Simulation summary

Calculations on KCu3F6 (space group P1) with HSE06 yield a magnitude of the largest Cu magnetic moment within atomic spheres of 0.66 μB.
Calculations on modderite (CoAs) with HSE06 yield a magnitude of the largest Co magnetic moment within atomic spheres of 0.98 μB.
With HSE06, we obtain for Li5Mn3O8 (space group P1, triclinic) a magnitude of the largest Mn magnetic moment within atomic spheres of 3.31 μB.
Calculations on spinel LiFeCr4O8 with HSE06 yield a magnitude of the largest Fe magnetic moment within atomic spheres of 3.87 μB, a magnitude of the largest Cr magnetic moment within atomic spheres of 2.42 μB and a magnitude of the largest O magnetic moment within atomic spheres of 0.13 μB. In the lab, LiFeCr4O8 (tetragonal, conical magnetic state, I-4m2) shows an ordered moment of 4.2 μB (powder, for Fe, neutron diffraction).
With HSE06, we obtain for BaCeNi2As2 (space group P-3m1, trigonal) a magnitude of the largest Ce magnetic moment within atomic spheres of 0.94 μB.
Calculations on Ba3Ta2N5F2 (space group I4/mmm) with HSE06 yield a magnitude of the largest N magnetic moment within atomic spheres of 0.18 μB.
Calculations on KTl2Br4 (space group P2/m) with HSE06 yield a magnitude of the largest Tl magnetic moment within atomic spheres of 0.28 μB and a magnitude of the largest Br magnetic moment within atomic spheres of 0.18 μB.
Calculations on SrFe2(PO4)2 (space group P21/c, monoclinic) with HSE06 yield a magnitude of the largest Fe magnetic moment within atomic spheres of 3.44 μB.
Calculations on SrLaTi2O6 (space group Pc) with HSE06 yield a magnitude of the largest Ti magnetic moment within atomic spheres of 0.61 μB.
With HSE06, we obtain for green phase BaTm2CuO5 (remark: 4f moments left out) a magnitude of the largest Cu magnetic moment within atomic spheres of 0.71 μB.
Calculations on Ag3Co2Br8 (space group C2/m, monoclinic) with HSE06 yield a magnitude of the largest Co magnetic moment within atomic spheres of 2.58 μB and a magnitude of the largest Ag magnetic moment within atomic spheres of 0.13 μB.
Calculations on Ni2O3 (space group Ia-3) with HSE06 yield a magnitude of the largest Ni magnetic moment within atomic spheres of 1.22 μB.
Calculations on Rb2CuBr4 (space group P4/mmm, tetragonal) with HSE06 yield a magnitude of the largest Cu magnetic moment within atomic spheres of 0.54 μB.
Calculations on LiCoRuF6 (space group P-31c, trigonal) with HSE06 yield a magnitude of the largest Co magnetic moment within atomic spheres of 2.65 μB and a magnitude of the largest Ru magnetic moment within atomic spheres of 0.69 μB.
With HSE06, we obtain for Cs2Cu3SnF12 (space group R-3m, rhombohedral) a magnitude of the largest Cu magnetic moment within atomic spheres of 0.82 μB. As measured, Cs2Cu3SnF12 (monoclinic low-temperature phase, P21/c) has an ordered moment of 0.52 μB (for Cu, 10 K, neutron powder diffraction).
Calculations on Ca2RuNbO6 (space group P21/m, monoclinic) with HSE06 yield a magnitude of the largest Ru magnetic moment within atomic spheres of 0.65 μB and a magnitude of the largest O magnetic moment within atomic spheres of 0.14 μB.
With HSE06, we obtain for Li2GeVO5 (space group P4/nmm, tetragonal) a magnitude of the largest V magnetic moment within atomic spheres of 0.71 μB.
With HSE06, we obtain for CaAgRuF6 (space group P42nm, tetragonal) a magnitude of the largest Ru magnetic moment within atomic spheres of 0.66 μB.
With HSE06, we obtain for ZnCrP2O7 (space group P-1, triclinic) a magnitude of the largest Cr magnetic moment within atomic spheres of 3.08 μB.
Calculations on NaV2Br6 (space group C2/m, monoclinic) with HSE06 yield a magnitude of the largest V magnetic moment within atomic spheres of 2.52 μB.
With HSE06, we obtain for TlPbCoCl5 (space group C2/c, monoclinic) a magnitude of the largest Co magnetic moment within atomic spheres of 2.61 μB.
With HSE06, we obtain for VO2 (space group P1, triclinic) a magnitude of the largest V magnetic moment within atomic spheres of 0.85 μB.
With HSE06, we obtain for Pa2Se4Br (space group Ima2, orthorhombic) a magnitude of the largest Pa magnetic moment within atomic spheres of 0.92 μB.
Calculations on Cs2VBr4Cl2 (space group Fmmm) with HSE06 yield a magnitude of the largest V magnetic moment within atomic spheres of 0.97 μB.